Simulation summary

r²SCAN gives the (010) surface of CaZn in Cmcm (remark: on (010), C next to Ca, H to Ca and Zn) a DFT-r2SCAN reaction barrier for CH4 dissociation from the adsorbed molecular precursor of 1.25 eV, a r2SCAN CH4(g) dissociative chemisorption barrier of 1.17 eV, an E_ads(dissociated CH4, adjacent fragments, r2SCAN) of 0.02 eV and a r²SCAN transition state energy for dissociative chemisorption of CH4 of 1.17 eV.
a fit to the RPA's screening (on r2SCAN's bands) predicts that LiCdBO3 in #2 has a range-separation parameter of the model dielectric function of 1.42 Å⁻¹.
r2SCAN+rVV10 gives cotunnite (PbCl2) in #62 a V/N of 25.8 A^3/atom. When it is measured, the volume is 25.91 Å³/atom (diffraction).
HSE06 (on a learned potential's structures, which DFT didn't relax again where its forces were small, with any size correction from that potential's own relaxations, and in HSE06's lattice) gives AgSbS in #62 an Ag vacancy migration barrier for 3D diffusion (HSE06) of 1.073 eV.
RPBE gives the (001) orthorhombic RuB2 surface (slab: large) a RPBE adsorption energy of CO of -1.46 eV.
r²SCAN gives interstitial Co in In2Mo3O12 in Pbcn a binding energy of a single interstitial Co atom of -2.20 eV, a volume occupied by a single inserted Co atom of -22.2 Å^3 and a change in total magnetic moment of the cell on adding one Co atom of 1 μ_B.
r2SCAN+U+rVV10 gives CaMo2O4 in Fd-3m a site magnetic moment (max.) of 1.76 μ_B, a magnetization of 0.00 T and a magnetic energy difference ΔE = E_other − E_FM (lowest-energy other order) of -88 meV per magnetic atom.
r²SCAN predicts that SbO(PO4) in #15 has a total magnetic moment per atom of 0.00 μ_B/atom.
r²SCAN gives the (011) surface of NiAuIn in Imma (remark: on (011), next to Au and Ni) an E_ads(dissociated H2, adjacent fragments, r2SCAN) of -0.89 eV.
r²SCAN predicts that AgRhTe4 in #14 has a calculated bandgap of 0.00 eV.
r²SCAN predicts that the (010) Sr2Zn3O5 surface in #71 has a γ_surf of 0.85 J/m^2.
r2SCAN+rVV10 predicts that Zn2TaN3 in #36 (remark: no self-trapped carrier was found) has a self-trapping energy E_ST of a hole of 0.00 eV.
r²SCAN gives the (011) CaPb15Tm8Sb8O48 surface in #1 a γ_surf of 0.84 J/m^2.
r²SCAN predicts that Sc3As2S in P-3m1 has a ρ of 4.47 g/cm3, an energy above the lowest-energy combination of other phases of 12 meV per atom, a cohesive energy per atom of 5.25 eV/atom and an electronic DOS g(E_F) of 0.29 per eV per atom.
r²SCAN predicts that Bi3Cd5O12 in #189 has a V/N of 13.4 A^3/atom.
r2SCAN+U+rVV10 predicts that the (311) surface of Ti2VO4 in Fdd2 has a γ_surf of 1.69 J/m^2.